Compound; Space group; experiment; Method; Result
löllingite-type RuAs2; -; a = 5.41, b = 6.17 Å (on the paper's own axes); revPBE; "lattice constant a 5.502 Å; lattice constant b 6.264 Å; lattice constant c 3.024 Å"
Co2Al5; P63/mmc; a = 7.68 Å (hP28); revTPSS; "lattice constant a 7.600 Å; lattice constant c 7.522 Å"